Q: What does HSE06+D3 give for rock-salt RbBr (remark: of the electrons alone, at long wavelengths)?
A: The refractive index is 1.57 and the birefringence is 0.000.
Experiment gives it a refractive index of 1.553 (single crystal, at 589 nm, 298 K).

Task: estimate the OFR2 result for B2 RuAl in Pm-3m, No. 221.
Answer: volume 13.2 Å³/atom
In the lab, it shows a volume of 13.39 Å³/atom (diffraction).

Task: estimate the DFT-r2SCAN result for B2 CoAl in Pm-3m, No. 221.
Answer: cohesive energy 4.70 eV per atom

Q: What does RPBE give for BaFeF4 in Cmc21 (remark: of the electrons alone, at long wavelengths)?
A: The refractive index is 1.61 and the birefringence is 0.0756.

Task: estimate the r²SCAN with its own U and V result for Cu4O3 in I41/amd (on the r2SCAN structure).
Answer: spin moment of Cu 0.72 μB
Measurements on it find an ordered moment of 0.46 μB (for Cu, on Cu²⁺, the only magnetic site, by neutron diffraction, on a natural single crystal).

Task: estimate the vdW-DF-cx result for cubanite (CuFe2S3) in Pnma, No. 62 (remark: in its own antiferromagnetic order).
Answer: magnetic moment 0.00 μB/atom

Q: What does BEEF-vdW give for A15 Mo3Si in Pm-3n, No. 223?
A: The bulk modulus is 247 GPa.

Q: What does DFT-r2SCAN give for beryllonite (NaBePO4) in P21/c?
A: The volume is 10.7 Å³/atom.
In experiments on it, the volume is 10.74 Å³/atom (diffraction).

Q: What does BLYP give for Pb2MnO4 in P-421c?
A: The lattice constant a is 13.356 Å and the lattice constant c is 5.277 Å.
In the lab, it shows a = 12.773, c = 5.142 Å (diffraction).

Q: What does revPBE+D3 give for Eu3In2P4 in Pnnm, No. 58?
A: The volume is 23.6 Å³/atom.
As measured, it has a volume of 25.59 Å³/atom (90 K, diffraction).

Q: What does G0W0 from r²SCAN give for tetragonal SrMoO4 (on the r2SCAN structure)?
A: The calculated least direct gap is 6.23 eV.

Q: What does r²SCAN+D4 give for Heusler Ru2MnGa?
A: The formation energy is -0.35 eV/atom.